The (100) facet of titanium niobium nitride (Ti$_{7}$NbN$_{8}$) (Fm-3m, cubic) was studied in DFT-r2SCAN (remark: on the TiN side of (100), with the saddle 0.35 eV below the gas), where its ΔE‡_diss from H$_{2}$O(g) (r²SCAN) equals 0.00 eV.

Within DFT-r2SCAN, Zn$_{8}$Ga$_{4}$TaSb$_{3}$N$_{16}$ (P1, triclinic) is found to have an average volume per atom of 12 Å³ per atom.

Within DFT-r2SCAN, ZnBe(CN$_{2}$)$_{2}$ (I-42d, tetragonal) is found to have an E$_{form}$ of -0.3 eV per atom.

cesium lanthanum iridium germanide (CsLaIr$_{4}$Ge$_{4}$) (P4/nmm, tetragonal) was studied in DFT-PBEsol, where its average volume per atom equals 21 Å³ per atom.

2H-gallium antimonide was studied in QSGW, where its lowest direct quasiparticle bandgap at the QSGW level equals 0.98 eV. Experimentally, GaSb (P63mc) has a band gap of 0.84 eV (nanostructure, monochromated valence EELS onset).

Within DFT-r2SCAN, the (0001) facet of intermetallic Y$_{5}$Ru$_{3}$ (P6$_{3}$/mcm, hexagonal) (remark: on (0001), C next to Ru and Y, H to Ru) is found to have a ΔE‡_diss from CH$_{4}$(g) (r²SCAN) of 0.26 eV, a kinetic barrier to dissociation of surface-bound CH$_{4}$ with the r2SCAN meta-GGA of 0.46 eV and a r2SCAN saddle-point energy for CH$_{4}$ dissociation of 0.26 eV.

intermetallic Ca$_{4}$Cu$_{3}$Ga (Amm2, orthorhombic) was studied in DFT-PBEsol, where its shear modulus μ equals 19 GPa and its modulus of elasticity equals 49 GPa.

titanium molybdenum gold nitride (Ti$_{2}$Mo$_{2}$Au$_{6}$N$_{3}$) (R-3m, rhombohedral) was studied in DFT-r2SCAN, where its shear modulus μ equals 60 GPa and its modulus of elasticity equals 164 GPa.

Within r2SCAN+U, IrVO4 (Cmcm) is found to have a shear modulus μ of 52 GPa and a modulus of elasticity of 135 GPa.

Within r2SCAN+D4, hafnium telluride (HfTe$_{6}$) (C2/m, monoclinic) is found to have an average volume per atom of 33 Å³ per atom.

Li2BiTaO6 (R3) was studied in r2SCAN+rVV10, where its mass per unit volume equals 7.62 g/cm³, its formation energy with respect to competing phases equals 27 meV/atom and its cohesive energy equals 5.27 eV per atom.

Within DFT-HSE06, SrCaZr2O6 (R-3) is found to have a calculated E$_{g}$ of 6.5 eV.

Within DFT-HSE06, yttrium silver niobium oxide (Y$_{12}$AgNb$_{3}$O$_{28}$) (P2, monoclinic) is found to have a bandgap calculated with spin–orbit coupling (SOC) of 1.78 eV, a mass per unit volume of 5.46 g/cm³ and a formation energy with respect to competing phases of 65 meV/atom.

NiHf$_{8}$C$_{4}$S$_{8}$ (P3m1, trigonal) was studied in DFT-PBEsol, where its E$_{form}$ equals -1.2 eV per atom.

Ce3N4 (I-43d) was studied in DFT-r2SCAN, where its calculated E$_{g}$ equals 1.4 eV.

Within DFT-r2SCAN, intermetallic NbPtAl (P6$_{3}$/mmc, hexagonal) is found to have a mass per unit volume of 11.04 g/cm³, a formation energy with respect to competing phases of 58 meV/atom, a cohesive energy of 5.99 eV per atom and a Fermi-level density of states of 0.61 per eV per atom.

The (001) facet of silver copper oxide (AgCu$_{3}$O$_{4}$) (P2/m, monoclinic) was studied in RPBE (remark: on (001), next to Ag and O), where its RPBE activation energy for H$_{2}$ dissociation from the gas phase equals 0.72 eV, its transition-state energy E$_{TS}$ for dissociative adsorption of H$_{2}$ with the RPBE functional equals 0.72 eV and its RPBE energy of H$_{2}$ fragments coadsorbed on neighboring sites equals -0.13 eV.

Within the study of adsorption in HSE06 (starting from r2SCAN's structures), the (110) facet of alpha-domeykite (tricopper arsenide) is found to have a sulfur adsorption energy calculated with the HSE06 hybrid functional of -0.53 eV.

Within r2SCANh, Tl$_{4}$Sr$_{8}$PdNb$_{10}$MoO$_{40}$ (P4/m, tetragonal) is found to have a bandgap calculated with spin–orbit coupling (SOC) of 1.84 eV, a mass per unit volume of 5.91 g/cm³ and a formation energy with respect to competing phases of 31 meV/atom.

K$_{8}$PdTa$_{7}$O$_{23}$F (P4mm, tetragonal) was studied in r2SCANh, where its magnetic moment equals 0.0 μB/atom.

Gd8RhTa7O32 (C2) was studied in DFT-HSE06, where its bandgap calculated with spin–orbit coupling (SOC) equals 2.00 eV.

Within r2SCAN+rVV10, the (111) facet of potassium trichlorostannate (Pna2$_{1}$, orthorhombic) (remark: perhaps lowered by a distortion) is found to have a surface energy γ of 0.2 J/m2.

Within DFT-HSE06, Hg2Mo3I7Br (P-1) is found to have a calculated smallest direct band-gap energy E$_{g}$,dir of 2.28 eV.

Within DFT-r2SCAN, intermetallic BaCaZn (Cmcm, orthorhombic) is found to have a magnetic moment of 0.0 μB/atom.